| crystal | symmetry | system | functional | volume [Å3/atom] | observed |
|---|---|---|---|---|---|
| sodium metaborate (NaBO2) | Cmc2_1 | +3% [010] uniaxial strain | DFT-HSE06 | 13 | unstrained NaBO2 (R-3c): volume = 11.08 Å³/atom (diffraction) |
| Na2CuAg3Cl6 | C2 | - | DFT-PBEsol | 25 | - |
| Sc6AsP2Se3 | C2/m | - | DFT-PBEsol | 19 | - |
| ScAuGaAl4 | P4/mmm | - | DFT (LDA) | 17 | - |